Computed values

AlGaSb2(001) [P-4m2, #115], outermost layer half a plane of Ga, subsurface Sb, from the bulk band edges by DFT-HSE06 -> ionization potential 4.80 eV
Cs3SbS3(210) [P213, #198], outermost layer Cs, subsurface 2 S, from the bulk band edges by r2SCAN+rVV10 -> ionization potential 4.09 eV
AlGaCu2Te4(001) [I-4, #82], outermost layer Cu (out of CuGa), subsurface 2 Te, from the bulk band edges by DFT-HSE06 -> ionization potential 6.07 eV
BiGaO3 [Pcca], (012) surface, ending in 2 O over BiGa, from the bulk band edges by DFT-HSE06 -> ionization potential 7.02 eV
Ta4SrO11(11-20) [P6322, #182], outermost layer 2 O, subsurface half a plane of O, 2 Ta, TaO2 and 2 O, from the bulk band edges by DFT-HSE06 -> ionization potential 8.88 eV
Ba4PdTaO8 [Cmmm], (010) surface, ending in 2 O over 2 Ba, from the bulk band edges by DFT-HSE06 -> ionization potential 3.46 eV
K2HgCl4·H2O(101) [Pbam, #55], outermost layer K, subsurface KH, from the bulk band edges by DFT-HSE06 -> ionization potential 6.94 eV
cuprite (Cu2O), (111)-oriented surface, outermost layer O, subsurface 4 Cu, from the bulk band edges by DFT-HSE06 -> ionization potential 5.52 eV [experiment: ionisation energy = 5.54 eV (cuprite, simple cubic, (111) face, 300 K, photoemission with 6 eV laser light)]
Mg2SmH7(100) [P41212, #92], outermost layer H (out of MgH2), subsurface MgH (out of MgH2), 2 H, H, H, Sm2Mg2H2, H, H, 2 H, MgH2, MgH2 and 2 H, from the bulk band edges by DFT-r2SCAN (remark: 4f levels left out) -> ionization potential 5.46 eV
Mn2Sr3O8(01-12) [R-3m, #166], outermost layer O, subsurface Sr, O and Mn, from the bulk band edges by r2SCAN+U -> ionization potential 5.27 eV
Ba2SiS4(101) [Pnma, #62], outermost layer 2 S, subsurface Ba and S, from the bulk band edges by r2SCAN+rVV10 -> ionization potential 5.18 eV
Cr5InSe8(40-1) [Cm, #8], outermost layer 2 Se, subsurface Cr and CrSe, from the bulk band edges by DFT-r2SCAN -> ionization potential 5.43 eV